DFT results

crystal, space group, case, measured, functional, remark, calculated VBM–CBM gap [eV]
Pb4MgTe2SSe2, I4mm, -, -, WC, -, 0.42
TiMoAl2, Imm2, "(010) surface, 10.5 Å film", -, optB88-vdW, -, 0.00
rock-salt HfN, -, -, "band gap 0 eV (a metal, no gap)", LDA, -, 0.00
SrGaSiH(11-20) surface, P3m1, film 8.3 angstroms in thickness, -, HSE06, -, 1.03
YF3, P-3c1, -, -, HISS+SOC, -, 11.22
ScCuOS(101) surface, P4/nmm, film 13.2 angstroms in thickness, -, sX-LDA, "doubtful: the cells may differ in a second way, such as a distortion that only some of them made, so their differences needn't come from the stated change", 2.08
TiTaO4, P2/c, -, -, HSE06, doubtful, 1.59
ZrPtSi(10-10) surface, P-62m, film 15.1 angstroms in thickness, -, N12, -, 0.00